crystal  space group  system  functional  remark  V/N [Å3/atom]  observed
Rb2ZnSnTe4  I-42m  -  PET-OMAD-S (machine-learned potential)  -  33.9  -
ScInS2  R-3m  -1% biaxial strain in the (0001) plane  HSE  -  22.4  -
Y<sub>2</sub>Au<sub>2</sub>Zn  #65  -  PET-MAD-S 1.6 (machine-learned potential)  -  22.4  -
RbAsS2  Cc  -  SCAN+rVV10  -  30.8  -
Hg<sub>2</sub>Mg<sub>3</sub>ZnS<sub>4</sub>Se<sub>2</sub>  #6  -  r²SCAN  -  24.3  -
ZrCr<sub>2</sub>SiC<sub>4</sub>  #156  -  AM05  -  11.4  -
RbNa<sub>2</sub>P  #59  -  HSE  -  30.0  -
VPt<sub>2</sub>Al  #225  -  HSE  -  14.9  -
La<sub>3</sub>P<sub>2</sub>Te  #71  -  HSE  -  29.5  -
Y4Se5S  P-1  -  GGA-PBEsol  -  27.1  -
MgHgTe<sub>2</sub>  #31  -  DFT-LDA  -  33.3  -
Ga2AlNSb2  Imm2  -  DFT-LDA  -  20.5  -
Sn<sub>4</sub>SiGe<sub>5</sub>  #44  (010) plane strained biaxially by -3%  r²SCAN  -  26.1  -
ZrTiS<sub>4</sub>  #74  -  HSE  -  21.7  -
Sb4Se3  R-3m  -  DFT-LDA  -  26.6  -
In<sub>3</sub>Ga<sub>2</sub>P<sub>3</sub>As<sub>2</sub>  #44  (001) plane strained biaxially by -1%  r²SCAN  -  24.2  -
CaPdTe  #216  -  rVV10  -  25.4  -
BeZnTeSe  P1  -  MACE-MPA-0 (machine-learned potential)  -  23.3  -
CsNbO3  R3m  -  GGA-PBEsol  -  14.8  CsNbO3 (P21/c): volume = 18.67 Å³/atom (diffraction)
ScInSe2  P63/mmc  -  r²SCAN+rVV10  -  24.9  -
Ba<sub>2</sub>ZrPbO<sub>6</sub>  #225  [111] axis strained uniaxially by -0.5%  WC  -  15.0  -
Ca2MgNSb  P4/mmm  -  GGA-PBEsol  -  20.3  -
In<sub>2</sub>TlAl<sub>2</sub>Sb<sub>5</sub>  #44  under 6 GPa  rMS-RPBEl  -  30.2  -
SrNi<sub>2</sub>As<sub>2</sub>  #139  (100) plane strained biaxially by -1.5%  MACE-MPA-0 (machine-learned potential)  -  17.5  -
ScSe  #187  -  GGA-PBEsol  -  19.9  ScSe (Fm-3m): volume = 20.09 Å³/atom (diffraction)
Nb<sub>2</sub>MoCo  #123  -  HSE  -  15.7  -
Rb<sub>2</sub>CaThS<sub>4</sub>  #10  -  optB88-vdW  -  28.8  -
LaScS<sub>2</sub>  #123  -  r²SCAN-L  -  22.1  -
Ga<sub>3</sub>AlN<sub>2</sub>P<sub>2</sub>  #38  -  PET-OMAD-S (machine-learned potential)  -  15.2  -
TaNbAg  P4/nmm  -  r²SCAN+SOC  -  17.7  -
LT-TiPtGe  -  (001) plane strained biaxially by -1.6%  PET-OMat-S (machine-learned potential)  -  17.7  -
CsCoO2  P4/nmm  -  r²SCAN  not the ground state  17.4  -